Computed values

crystal  space group  system  theory  remark  volume [Å³/atom]  experiment
Ga2Sc6N  #225  (001) biaxial strain, ε = +1%  GGA-PBEsol  -  18.5  -
SrK2O2  #164  -  mBEEF  doubtful: it relaxed to a cell whose proportions differ from the given one's by over 8%  21.4  -
CdY2Ag  P4/mmm  +1.2% biaxial strain in the (001) plane  r²SCAN  -  25.2  -
GaB3PAs3  #8  -  r²SCAN  -  15.2  -
SnZnTi2  #123  -  r²SCAN  -  17.2  -
MgO  Fm-3m  -  MACE-MPA-0 (machine-learned potential)  -  9.6  volume = 9.33 Å³/atom (diffraction)
IrGeSe4  P-1  -  rVV10  -  22.8  -
CsScS2  P-3m1  -  r²SCAN  -  26.2  -
Au2N2C2SO  #6  (001) biaxial strain, ε = +1%  rVV10  -  18.3  -
AgPd3  #25  -  PET-OMAD-S (machine-learned potential)  -  15.0  -
AcAgOSe  P4/nmm  -  TM  -  20.6  -
copper zinc tin sulphide  #121  +1.5% uniaxial deformation along [100]  r2SCAN+D3(BJ)-ATM  -  19.6  unstrained Cu2ZnSnS4 (I-4): volume = 20.02 Å³/atom (293 K, diffraction)
Cd4Se3S  #215  -  PET-OMAD-S+D3(BJ) (machine-learned potential)  -  26.4  -
ruthenium tetraoxide  #15  -  MACE-MPA-0+D3(BJ) (machine-learned potential)  -  15.5  -
GaIr3YGd  #160  under 8 GPa pressure  r²SCAN  -  17.2  -
Li2KRbTe2  #99  -  WC  -  30.6  -
KHI2  #140  -  PBEsol+D3(BJ)  -  30.5  -
GaAl3PSb3  #38  -  SCAN+rVV10  -  26.8  -
GaTaTiC  #164  (0001) biaxial strain, ε = -1.5%  r²SCAN  -  13.6  -
Si2Ge3  #74  -  r²SCAN  -  21.6  -
Mg3HfTi2Ir3Al3  Imm2  -  mBEEF  -  15.2  -
NbW3  Immm  -  PET-OMAD-S (machine-learned potential)  -  16.1  -
RuTa2  #123  -  MS0  -  16.2  -
Ag3Ti  #194  -  HSE  doubtful  17.7  -
AlGaMgSeSTe2  #1  (010) biaxial strain, ε = +1.5%  GGA-PBEsol  -  27.9  -
AlGa5Sb6  #25  -  SevenNet-l3i5 (machine-learned potential)  -  29.6  -
Ru2TaZr  #225  -  SCAN  -  16.3  -
Pd8MoCr  #83  -  PET-OMat-S (machine-learned potential)  not the ground state  15.1  -
Au4S4IBr3  #1  -  PET-MAD-S 1.6+D3(BJ) (machine-learned potential)  -  26.5  -
Nb4TiTaSi4  #83  -  MS1  -  15.6  -
AgCu3InMg  #160  -  HSE12s  -  16.1  -
ZnK3F6  #2  -  vdW-DF3-opt1  -  15.9  -